Simulation summary

At the DFT-r2SCAN level, ScMn3Rh4 (space group Im-3m) shows a volume magnetization μ_0M of 1.30 T and a DOS spin polarization at E_F of 49 %.
According to DFT-r2SCAN, Mn2As (space group Pnma) has a volume magnetization μ_0M of 0.24 T and a DOS spin polarization at E_F of 44 %.
According to DFT-r2SCAN, VPd3Pt2 (space group Cmmm) has a volume magnetization μ_0M of 0.18 T and a DOS spin polarization at E_F of 49 %.
According to r2SCAN+rVV10, K2InPuCl8 (space group P2/m) has a volume magnetization μ_0M of 0.16 T.
According to r2SCAN+U, MoBaOF4 (space group Pbcm) has a volume magnetization μ_0M of 0.22 T.
At the DFT-r2SCAN level, Co3Fe3Si2 (space group Pmmm) shows a volume magnetization μ_0M of 1.47 T and a DOS spin polarization at E_F of 49 %. Measurements on Fe1.5Co1.5Si (alloy, Fm-3m) find a saturation moment per atom of 1.405 μB (1.8 K, SQUID magnetometry).
According to DFT-r2SCAN, AgLaAs (space group P63/mmc) has a volume magnetization μ_0M of 0.054 T and a DOS spin polarization at E_F of -26 %.
According to DFT-r2SCAN, ZnPt2RhO6 (space group Cmmm) has a volume magnetization μ_0M of 0.039 T and a DOS spin polarization at E_F of -88 %.
At the DFT-r2SCAN level, Li4Sc3US8 (space group R-3m) shows a volume magnetization μ_0M of 0.12 T and a DOS spin polarization at E_F of 79 %.
At the r2SCAN+U+rVV10 level, MnFr3Br5 (space group I4/mcm) shows a volume magnetization μ_0M of 0.16 T.
At the DFT-r2SCAN level, Pt4NiCo3 (space group I4/mmm) shows a volume magnetization μ_0M of 0.95 T and a DOS spin polarization at E_F of -59 %.
At the DFT-r2SCAN level, Ta2Co3Rh3 (space group Pmmm) shows a volume magnetization μ_0M of 0.37 T and a DOS spin polarization at E_F of -74 %.
At the DFT-r2SCAN level, Sn2PtPd3Gd2 (space group P3m1) shows a volume magnetization μ_0M of 1.03 T and a DOS spin polarization at E_F of -5 %.
According to r2SCAN+U, Am2CoO4 (space group P-1) has a volume magnetization μ_0M of 1.20 T and a DOS spin polarization at E_F of 83 %.
According to DFT-r2SCAN, Fe2MnGa (space group F-43m) has a volume magnetization μ_0M of 1.90 T and a DOS spin polarization at E_F of 5 %.
According to DFT-r2SCAN, YSc2Mg (space group P4mm) has a volume magnetization μ_0M of 0.061 T and a DOS spin polarization at E_F of -18 %.
According to r2SCAN+rVV10, EuTeO3I (space group P21/c) has a volume magnetization μ_0M of 0.58 T.
According to DFT-r2SCAN, Ir2EuB2 (space group Fddd) has a volume magnetization μ_0M of 1.07 T and a DOS spin polarization at E_F of 63 %.
According to DFT-r2SCAN, AuPdZr2 (space group Pmc21) has a volume magnetization μ_0M of 0.042 T and a DOS spin polarization at E_F of 5 %.
According to r2SCAN+U+rVV10, CrCs2Cl4 (space group Cmce) has a volume magnetization μ_0M of 0.21 T.
According to DFT-r2SCAN, Ni2YSb (space group P63/mmc) has a volume magnetization μ_0M of 0.060 T and a DOS spin polarization at E_F of 24 %.
According to r2SCAN+U, Tutton salt Tl2Ni(SO4)2·6H2O has a volume magnetization μ_0M of 0.070 T.
At the DFT-r2SCAN level, AgCu2Pd9 (space group P4/mmm) shows a volume magnetization μ_0M of 0.049 T and a DOS spin polarization at E_F of -6 %.
According to DFT-r2SCAN, CuPdMn2Sb2 (space group R3m) has a volume magnetization μ_0M of 0.90 T and a DOS spin polarization at E_F of 74 %.